alpha-quartz SiO2 (space group P3221), +1% biaxial strain in the (0001) plane, other dimensions held / HSE06 / calculated band gap: 7.63 eV [expt.: unstrained SiO2 (quartz, P3121): band gap = 9.0 eV (approximate)]
orthorhombic TiBaO3, uniaxial strain ε = -0.75% along [001] / PBEsol / lowest optical phonon at the zone centre (negative if imaginary): -115.6 cm⁻¹ / mean electronic relative permittivity: 6.118 / long-wavelength refractive index (mean over directions): 2.474 [expt.: unstrained TiBaO3 (orthorhombic, Amm2): refractive index = 2.395 (at 589 nm, least principal value); unstrained TiBaO3 (tetragonal perovskite, P4mm): electronic permittivity = 5.3 (single crystal, ellipsometry)]
orthorhombic ordered Cd0.25Mg0.75S (space group Amm2) / HSE06@PBE / calculated smallest direct gap: 3.576 eV
hexagonal ordered W0.5Mo0.5Te2 (space group P-6m2) / rev-vdW-DF2 / formation energy: -0.15 eV per atom
cubic TaGaSr2O6 (space group Fm-3m) / PBEsol / density: 7.120 g/cm³ / mean distance to the nearest neighbour: 2.130 Å / lattice constant a: 7.867 Å / mean distance from the Ga site to its 6 nearest neighbours: 1.967 Å
InGaSeTe (space group P-3m1) / optB88-vdW / formation energy: -0.40 eV per atom
monoclinic PdCoFe4 (space group Pm) / r2SCAN (remark: doubtful: it includes the strain energy of another functional's geometry) / formation energy: -0.02 eV per atom
orthorhombic PdSeS (space group Pca21), -0.8% equibiaxial strain in (001) / rev-vdW-DF2 (remark: doubtful) / energy relative to the unstrained cell: 0.778 meV/atom
HfNbN2 (space group P4/mmm) / PBE / elastic constant C33: 594.4 GPa / elastic constant C44: 104.0 GPa / Poisson's ratio (Hill average): 0.282 / longitudinal speed of sound in a polycrystal: 6.623 km/s / transverse speed of sound in a polycrystal: 3.647 km/s / elastic Debye temperature: 538.6 K
wurtzite InAs (space group P63mc), -0.5% biaxial strain in the (11-20) plane / PET-OMat-S (machine-learned potential) / lowest optical phonon at the zone centre (negative if imaginary): 39.74 cm⁻¹
orthorhombic PtPd2Fe (space group Pmmm), uniaxial strain ε = -1.6% along [010] / EAM (force field) / energy relative to the unstrained cell: 1.235 meV/atom / uniaxial stress, positive in tension: -1.731 GPa
trigonal AlIn5N6 (space group P3m1) / PET-OMAD-S+D3(BJ) (machine-learned potential) / volume: 14.4 Å³ per atom